Simulation summary

formula	space group	system	functional	remark	result	expt.
MoTiS₂Se₂	P3m1	Se_S[0] defect (next to 3 Ti), 24-atom cell	DFT-LDA	-	average DOS within approximately ±0.4 eV of the Fermi level 0.278 states/eV per atom	-
ordered Sn₀.₂₅Ge₀.₇₅(112̄0)	P3m1	10.4 Å film, hydrogen-capped	DFT (PBEsol)	-	conduction band minimum below the vacuum level 3.64 eV	-
ordered Mg₀.₅Zn₀.₅O	Cmmm	-	HSE06@PBE	-	computed band gap 3.76 eV	Mg0.5Zn0.5O (alloy): band gap 4.5 eV (film)
ordered Sr₀.₅Ca₀.₅S₀.₅Te₀.₅(112̄0)	R3m	8.8 Å film	PBE+D3(BJ)	-	conduction band minimum below the vacuum level 2.37 eV	-
ordered LaI₁.₅Br₁.₅	P3	Br_I[0] defect, 24-atom cell	DFT (PBEsol)	-	average outward displacement of the defect's nearest neighbors -0.023 Å; largest displacement magnitude among host-lattice atoms 0.060 Å	-
Pd	-	thin film exposing the (311) face, about 10 Å thick, with Cu for the outermost Pd	DFT (PBEsol)	-	WF 4.90 eV	-
rock-salt KCl	-	-	PBE0@PBE	-	computed direct gap Eg,dir 7.370 eV	band gap 8.6 eV (rocksalt, 80 K, direct, Γ15(3/2)-Γ1 interband threshold, optical absorption)
ordered MoS₁.₅Se₀.₅	P3̄m1	V_Mo[0] defect (next to 6 S), 36-atom cell, from the pure elements	PBE+D3(BJ)	-	defect formation energy 6.76 eV	-
Co3NiSi2	P21/m	-	PET-OMat-S (machine-learned potential)	without LO-TO splitting	highest Γ-point phonon frequency 409 cm-1	-
tetragonal MoGe₂(001)	-	12.3 Å film	DFT (PBE)	-	WF 4.52 eV	-
BiSbTe3	Cm	sheet, 2 layers	DFT-LDA	doubtful	conduction band minimum below the vacuum level 4.14 eV	-
Pd₇Li	Fm3̄m	V_Pd[0] defect (next to 2 Li and 10 Pd), 32-atom cell	optB88-vdW	doubtful	average DOS within approximately ±0.4 eV of the Fermi level 1.143 states/eV per atom	-
Zr₂CN	R3̄m	-	DFT (PBE)	-	average DOS within approximately ±0.4 eV of the Fermi level 0.253 states/eV per atom	-
SnGe	Imm2	(010) surface, 13.1 Å film, hydrogen-capped	DFT (PBEsol)	-	ionization potential (IP) 4.23 eV	-
ordered TiGe₀.₅Si₁.₅(100)	C2	4.2 Å film	DFT (PBEsol)	-	γ_surf 1.74 J m⁻²	-
ordered GaSe₀.₅S₀.₅	R3m	Sᵢ[0] defect, 52-atom cell	HSE06 hybrid DFT	-	computed largest energy gap near the Fermi level 1.879 eV; computed energy gap between occupied and unoccupied states 1.879 eV	-
ScBiSe₂Te	R3m	isolated sheet, 3 layers	MACE-MPA-0+D3(BJ) (machine-learned potential)	-	cleavage energy 0.50 J m⁻²	-
CrO₃	Ama2	vanadium at the Cr position, 12.5% V	PBE+D3(BJ)	-	lattice parameter a 5.786 Å; b lattice parameter 8.521 Å; unit cell dimension c 4.693 Å; mean distance between the dopant and its 4 nearest neighbours 1.734 Å; change in average atomic volume -0.731 %	-
ScBiSSeTe	-	neutral Te-on-S antisite (next to 2 Bi and 4 Sc) in a sheet, 20-atom cell, from the pure elements	PET-OMAD-S (machine-learned potential)	-	defect formation energy 1.13 eV	-
ScAl3O6	R3	neutral Al vacancy (site 2 of 3), 40-atom cell	optB86b-vdW	-	computed largest energy gap near the Fermi level 4.874 eV; computed energy gap between occupied and unoccupied states 0.000 eV	-
TaCrN₂	Cm	-	HSE06 hybrid DFT	not the ground state	net magnetization 0.84 Bohr magnetons per atom	-
ordered PbS₀.₂₅Se₀.₇₅(110)	P4/mmm	9.1 Å film	DFT (PBE)	-	ionization potential (IP) 4.33 eV	-
half-Heusler ScPdSb	F-43m	neutral Sc vacancy, 24-atom cell	DFT (PBEsol)	-	computed largest energy gap near the Fermi level 0.412 eV; computed energy gap between occupied and unoccupied states 0.000 eV	undoped ScPdSb (F-43m): band gap 0.23 eV
CrGeTe₂	-	thin film exposing the (101̄0) face, about 11 Å thick (on the ordered crystal's own axes)	DFT (PBE)	-	average DOS within approximately ±0.2 eV of the Fermi level 0.349 states/eV per atom; spin polarisation near the Fermi level 92.10 %; highest spin moment of any atom 3.654 μB	-
Mn3Si	Fm-3m	(110) surface, 7.9 Å film	RPBE	doubtful	net magnetization 0.93 Bohr magnetons per atom	-
ordered GaTe₀.₅Se₀.₂₅S₀.₂₅	P3m1	-	LDA (VWN)	-	computed largest energy gap near the Fermi level 0.366 eV; computed energy gap between occupied and unoccupied states 0.366 eV	-
IrBa₂O₄	-	thin film exposing the (001) face, about 13 Å thick (on the ordered crystal's own axes)	r2SCAN meta-GGA	-	average DOS within approximately ±0.2 eV of the Fermi level 0.470 states/eV per atom	-
Pd₂Pt	P3̄m1	V_Pd[0] defect (next to 6 Pd and 6 Pt), 24-atom cell	DFT (PBE)	doubtful	average DOS within approximately ±0.4 eV of the Fermi level 1.552 states/eV per atom	-
TaGaC₂(112̄0)	R3m	6.9 Å film	DFT (PBE)	-	γ_surf 1.89 J m⁻²	-
diamond-cubic Ge	Fd3̄m	In_Ge defect, 1 in 32	DFT (PBEsol)	-	substitution energy 0.63 eV	-
ordered In₀.₅Ga₀.₅Sb	P3m1	-	DFT-LDA	-	computed band gap 0.00 eV	In0.5Ga0.5Sb (alloy, F-43m): band gap 0.43 eV
ordered Zr₀.₅Ti₀.₅O₂(100)	Pmma	3.9 Å film	DFT (PBE)	-	conduction band minimum below the vacuum level 4.12 eV	-